Computed values

| Formula | Symmetry | System | Method | Result | expt. |
|---|---|---|---|---|---|
| Cu3Au-type Ni₃Sn | - | point defect Ti_Sn, 25% Ti substitution | HSE | D(E) averaged from about 0.4 eV below to about 0.4 eV above E_F 0.330 states/eV per atom | - |
| ZrO₂ | No. 12 | - | TASK | calculated minimum direct band gap 5.795 eV | ZrO2 (monoclinic, P21/c): smallest direct gap = 5.3 eV (electron energy loss spectroscopy) |
| TiO₂-II(110) slab | - | slab thickness = 10.5 Å | HISS | calculated electronic band gap 5.04 eV | TiO2 (Pbcn): band gap = 3.18 eV (powder, nanostructure, valence-loss EELS and UV-VIS diffuse reflectance) |
| NbPtCu₄ | No. 216 | point defect Zn_Cu, 1-in-16 replacement | r2SCAN+SOC | D(E) averaged from about 0.4 eV below to about 0.4 eV above E_F 0.448 states/eV per atom | - |